| crystal | symmetry | case | lab value | theory | remark | result |
|---|---|---|---|---|---|---|
| MnCo2H3 | Pmmm | - | - | r²SCAN | - | density 7.29 g/cm³; cohesive energy 3.29 eV/atom; states at Fermi level 0.273 per eV per atom |
| CsYHgSe3 | Cmcm | start: HSE06 | band gap = 2.54 eV (single crystal, (001) face, single-crystal optical absorption) | GW (G0W0 from HSE06) | - | calculated band gap 2.99 eV |
| arsenic(III) oxide | R3c | - | As2O3 (P21/c): formation enthalpy = -654.7 kJ/mol (298.15 K, critical compilation of thermochemical measurements) | HSE06+D3 | - | energy of formation -1.14 eV per atom |
| BaPtGe | I41md | - | - | GGA-PBE | - | density 8.47 g/cm³; cohesive energy 4.51 eV/atom; states at Fermi level 0.34 per eV per atom |
| Zr3N3SCl | R-3m | - | - | r2SCAN+rVV10 | - | energy above competing phases 0 meV/atom; cohesive energy 6.69 eV/atom |
| LiSmSb2 | I4/mmm | - | - | r²SCAN | 4f moments left out | net moment 0.00 μB per atom |
| GdPd2Ga | Pnma | - | - | r²SCAN | the magnetic order is undecided | net moment 1.83 μB per atom |
| CuCdCl4·4H2O | P-1 | - | - | r2SCAN+rVV10 | the magnetic order is undecided | largest atomic moment 0.66 μB; magnetisation 0.00 T; lead of parallel spins over the best other order 0.0 meV per magnetic atom |
| Li2ZnO2 | Pbcn | - | - | r²SCAN | - | volume 9.5 Å³ per atom |
| TmOs3B2 | P6/mmm | - | - | GGA-PBE | - | volume 13.3 Å³ per atom |
| C14 TmOs2 | - | - | - | GGA-PBE | - | density 17.15 g/cm³; energy above competing phases -209 meV/atom; states at Fermi level 1.06 per eV per atom |
| SmCuTeSe | P2_1/c | - | - | GGA-PBE | 4f levels left out | calculated least direct gap 0.46 eV |
| Mn(TeO3)2 | P2_1/c | - | - | GGA-PBE | - | net moment 0.00 μB per atom |
| BiInSe3 | Cmc2_1 | - | - | r2SCAN+rVV10 | - | net moment 0.00 μB per atom |
| radium difluoride | P4/nmm | - | - | HSE | - | calculated least direct gap 7.90 eV |
| Cs4Pb3P4S15 | P1 | - | - | r²SCAN | - | density 3.62 g/cm³; energy above competing phases 48 meV/atom; cohesive energy 3.46 eV/atom |